First-principles data

* InGaAlSb3 (space group P3m1), +2.25% uniaxial strain along [1-100]: DFT-r2SCAN (remark: doubtful: the gap is so narrow that the bands may be crossed or inverted) calculated minimum direct band gap 0.073 eV
* GdB6 (space group Pm-3m): DFT-PBEsol maximum local spin moment 6.713 μ_B; vs lab value: ordered moment = 6.9 μB (for Gd, by neutron diffraction)
* Ga2SeS (space group P-6m2): PET-OMat-S+D3(BJ) (machine-learned potential) volume per atom 23.0 A^3/atom
* ordered In₀.₅Al₀.₅N (space group R3m, #160), [0001] axis strained uniaxially by +0.8%: DFT-PBE mean transverse strain ε_trans -0.177 %
* Pb₂CdBr₆ (space group P3m1, #156): rev-vdW-DF2 Voigt–Reuss–Hill shear modulus 6.90 GPa, polycrystalline Young's modulus (Hill) 18.16 GPa, elastic tensor component C11 30.94 GPa, elastic tensor component C12 16.03 GPa, elastic tensor component C13 10.44 GPa
* ordered Ge₀.₂₅Si₀.₇₅ (space group Fmm2, #42), [001] axis strained uniaxially by -1.5%: GFN1-xTB (tight binding) energy relative to the unstrained structure 1.194 meV per atom, axial stress under uniaxial loading (tensile positive) -1.060 GPa
* GaAl₂Sb₃ (space group Imm2, #44): mBJ average electron effective mass 0.20 m₀
* MgMnF₄ (space group Cmmm, #65), [010] axis strained by +3%, remaining dimensions unchanged: BLYP+U calculated bandgap energy 3.93 eV
* SnSeS (space group P1, #1), (001) biaxial strain, ε∥ = +1%, ε⊥ = 0: HSEsol calculated bandgap energy 1.33 eV; vs lab value: SnSeS (alloy, P-3m1): band gap = 1.59 eV (nanostructure, diffuse reflectance)
* MnFePt2 (space group I-4m2), -1.5% uniaxial strain along [001], other dimensions held: DFT-PBE average nearest-neighbor distance 2.670 Å, distance from manganese to the closest atom in its first coordination shell 2.670 Å, longest Mn–neighbour distance in the first coordination sphere 2.732 Å
* K₂CrO₄ (space group Cmcm, #63), in the unit cell of Ag₂CrO₄: HSEsol calculated bandgap energy 4.41 eV
* ordered Cd₀.₂₅Zn₀.₇₅S (space group P4̄3m, #215), in the unit cell of CdZn₃Se₄: DFT-PBEsol calculated bandgap energy 1.21 eV; vs lab value: Cd0.25Zn0.75S (alloy, P63mc): band gap = 3.2 eV (film, optical absorption)
* ZrWAl₆ (space group C2/m, #12), (001)-plane biaxial strain: -1%: DFT-PBEsol density of electronic states g(E) within roughly 0.2 eV on either side of the Fermi level 0.244 states/eV per atom, energy relative to the unstrained structure 2.487 meV per atom, mean biaxial stress (tension positive) -2.629 GPa
* Cu2InAlO4 (space group P-3m1), +1.5% biaxial strain in the (10-10) plane: DFT-HSE06 calculated minimum direct band gap 3.237 eV
* MnCoTe₂ (space group Pmma, #51), (001)-plane biaxial strain: -2%: DFT-PBEsol longest Te–neighbour distance in the first coordination sphere 2.682 Å, lattice strain perpendicular to the (001) planes 1.111 %
* YBr (space group P3̄m1, #164): vdW-DF-cx (remark: without LO-TO splitting) highest Γ-point phonon frequency 229 cm^-1
* ordered Sc₀.₅Al₀.₅N (space group P3̄m1, #164): DFT-PBE enthalpy of formation -1.49 eV/atom
* B1 LaAs, (001)-plane biaxial strain: -1%: MACE-MPA-0 (machine-learned potential) volume per atom 29.3 A^3/atom; vs lab value: unstrained LaAs (Fm-3m): volume = 28.72 Å³/atom (diffraction)
* Ir3Ge7-type Mo₃Sb₇, at a pressure of 1 GPa: AM05 (remark: doubtful) density of electronic states g(E) within roughly 0.4 eV on either side of the Fermi level 0.719 states/eV per atom
* Ga3AlN2As2 (space group Cmm2): LAK density of electronic states g(E) within roughly 0.2 eV on either side of the Fermi level 0.072 states/eV per atom
* ordered Ga₀.₅Al₀.₅P (space group P3m1, #156), at a pressure of 1 GPa: DFT-PBEsol ΔV/V -1.118 %
* ordered Mo₀.₇₅W₀.₂₅Se₂ (space group Pmm2, #25), (010)-plane biaxial strain: -0.75%: PBE0 calculated minimum direct band gap 2.263 eV
* ordered Ga₀.₈Al₀.₂P₀.₂Sb₀.₈ (space group Cm, #8): PET-MAD-S 1.6 (machine-learned potential) Voigt–Reuss–Hill shear modulus 32.77 GPa, polycrystalline Young's modulus (Hill) 81.55 GPa
* ordered Mg₀.₅Zn₁.₅SnSe₃ (space group P31m, #157): DFT-HSE06 calculated minimum direct band gap 1.295 eV